First-principles data

magnesium zinc mercury arsenide (Mg4ZnHgAs4) (P3m1), uniaxial [0001] strain of -4.5%, laterally clamped
functional: TPSS
strong-absorption onset (α = 10 μm⁻¹): 1.442 eV
R at 589 nm: 43.01 %
refractive index at 589 nm: 4.415
absorption index k at 589 nm: 1.290
refractive index at 193 nm: 0.954
absorption index k at 193 nm: 2.466

C6I2N4S2 (P21/c), under 6 GPa
functional: rVV10
V/N: 14.3 Å3/atom

PbGeP2 (I-42d)
functional: DFT-LDA
V/N: 22.4 Å3/atom

wolframite-type MoNiO4 (P2/c), parallel spin alignment
functional: DFT-LDA
maximum spin magnetic moment on a single atom: 1.076 μB
lab value: MoNiO4 (C2/m): ordered moment = 1.45 μB (for Ni, 1.5 K, neutron powder diffraction)